L12 MnNi3 in #221, ε_biax = +1% in the (111) plane by r2SCAN meta-GGA => net magnetization 1.38 μB per atom; vs expt.: unstrained MnNi3 (Pm-3m): saturation moment per atom 1.015 μB (ordered, annealed 3 weeks at 470 C, extrapolated to infinite field and 0 K, specific magnetization)
TiV2NbO8 in Pm, +6.75% shear strain between [010] and [100] by r2SCAN meta-GGA => net magnetization 0.24 μB per atom
Mn2Sb2Te5 in P-3m1, +1.5% shear strain between [1-100] and [0001] by r2SCAN meta-GGA => net magnetization 1.11 μB per atom
calcium titanium manganese oxide Ca2Ti2MnO8 in #12 by r²SCANh => net magnetization 0.23 μB per atom
MnFe2B2O6 in #58 by PBE+U => net magnetization 0.00 μB per atom
Heusler MnFe2Al in Fm-3m by r2SCAN meta-GGA (remark: not the ground state) => net magnetization 1.59 μB per atom; vs expt.: saturation moment per atom 0.395 μB (L2_1)
CoPtNi2 intermetallic in #166 by DFT-LDA => net magnetization 0.84 μB per atom
ordered Cd0.5Zn0.5MnTe2 in #160 by PW91 => net magnetization 1.25 μB per atom
spinel FeCr2S4 in #227 by LAK => net magnetization 0.29 μB per atom; vs expt.: saturation moment per atom 0.214 μB (spinel)
MnCo6Pt intermetallic in #123, ε_biax = -0.75% in the (100) plane by r2SCAN meta-GGA => net magnetization 1.84 μB per atom
tantalum iron carbide Ta3Fe3C in #227 by DFT (PBE) => net magnetization 0.61 μB per atom
vanadium niobium molybdenum oxide VNbMo2O10 in #99 by DFT (PBE) => net magnetization 0.01 μB per atom
tantalum chromium nitride TaCrN2 in #156 by DFT (PBE) => net magnetization 0.34 μB per atom
NiAs-type MnSb in #194, ferromagnetic (10-10) planes stacked antiferromagnetically by DFT (PBE) => net magnetization 0.00 μB per atom; vs expt.: MnSb (P63/mmc): saturation moment per atom 1.75 μB
cobalt manganese oxide CoMn2O5 in #38 by r2SCAN meta-GGA => net magnetization 0.75 μB per atom
lanthanum titanium manganese sulfide La2TiMnS6 in #225 by DFT (PBE) => net magnetization 0.32 μB per atom
cesium vanadium oxide Cs2V4O9 in #84 by r2SCAN meta-GGA => net magnetization 0.27 μB per atom
potassium vanadium nickel oxide K6V6NiO14 in #148 by r2SCAN meta-GGA => net magnetization 0.45 μB per atom
RuIr4Co3 intermetallic in #3, under +6.75% shear between [001] and [010] by LAK => net magnetization 1.21 μB per atom
MnFe2Co2Ni7 intermetallic in #47 by DFT-LDA => net magnetization 1.31 μB per atom
PbRu2SnO6 in P4/mmm by rVV10 (remark: doubtful) => net magnetization 0.35 μB per atom
LiMg6FeO8 in P4/mmm by PBE+U => net magnetization 0.31 μB per atom
DyNiSb in F-43m by r2SCAN meta-GGA => net magnetization 1.66 μB per atom
MnSbS3 in #148, ε_biax = -2.4% in the (0001) plane by vdW-DF-C09 => net magnetization 0.00 μB per atom
scandium bismuth iron oxide ScBiFe2O6 in #146, FM by LAK => net magnetization 0.69 μB per atom
barium gadolinium ruthenium germanide Ba2GdRu4Ge16 in #139 by PBE+U => net magnetization 0.31 μB per atom
CrMoN2 in P-6m2, on the lattice of TiMoN2 by DFT-LDA => net magnetization 0.26 μB per atom
hafnium vanadium oxide HfVO4 in #115 by PBE+U => net magnetization 0.17 μB per atom
ordered Hf0.5Ti0.5WO4 in #10 by DFT (PBEsol) => net magnetization 0.04 μB per atom
Fe13Sn3 in Pm-3m by WC => net magnetization 1.82 μB per atom
MnV2O6 in C2/m, at 12 GPa by DFT (PBE) => net magnetization 0.55 μB per atom
VCuBr2F in #10 by DFT (PBEsol) => net magnetization 0.60 μB per atom